Calculated properties

GGA-PBE predicts that BaIr2B2 in I4/mmm has a density of 10.07 g/cm³, an energy above competing phases of -30 meV/atom, a cohesive energy of 6.32 eV/atom and a states at Fermi level of 0.25 per eV per atom.
r²SCAN predicts that the (1 1 6) surface plane of Au$_{2}$Pd$_{9}$Mg$_{10}$ in I4mm has a surface energy of 1.2 J/m².
r²SCAN predicts that MoB$_{2}$P$_{4}$ in P6$_{3}$mc has a shear modulus of 132 GPa and a Young's modulus of 311 GPa.
GGA-PBEsol predicts that GaIn$_{3}$Sb$_{4}$ (strain: −2%) has an energy above the binaries of 10.3 meV per atom.
RPBE gives the (1 1 0) surface plane of Heusler MnRh$_{2}$Ge an adsorption energy of H by RPBE of -0.52 eV, an adsorption energy of CH3 by RPBE of 0.89 eV and an adsorption energy of H less that of CH3 by RPBE of -1.41 eV.
r²SCAN gives LaGd2Al4 in Immm a largest atomic moment of 7.36 μB, a magnetisation of 1.03 T, a size of the spin polarisation at Fermi level of 2 % and a lead of parallel spins over the best other order of 9 meV per magnetic atom.
r²SCAN predicts that CaBe2Ge2-type Ni$_{2}$LaAs$_{2}$ has a net magnetic moment of 0.0 μB per atom.
GGA-PBE gives tetragonal pentamolybdenum trisilicide a density of 8.12 g/cm³, an energy above competing phases of -28 meV/atom, a cohesive energy of 6.05 eV/atom and a states at Fermi level of 0.55 per eV per atom. Experimentally, it has a density of 8.24 g/cm³ (tetragonal).
r²SCAN+rVV10 gives the (0001) surface plane of β-hafnium chloronitride a surface energy of 0.1 J/m².
r²SCAN+D4 predicts that Ge(SO4)2 in P-3 has a density of 3.44 g/cm³ and an energy above competing phases of -77 meV/atom. When Ge(SO4)2 (phase not stated) is measured, the density is 3.92 g/cm³.
r²SCAN+rVV10 predicts that Mo$_{2}$SrN$_{3}$ in R3m has a density of 7.75 g/cm³, an energy above competing phases of 180 meV/atom, a cohesive energy of 5.41 eV/atom and a states at Fermi level of 0.20 per eV per atom.
GGA-PBE gives antiperovskite InLa$_{3}$N a volume of 27 Å³ per atom. Measurements on InLa3N (Pm-3m) find a volume of 26.96 Å³/atom (diffraction).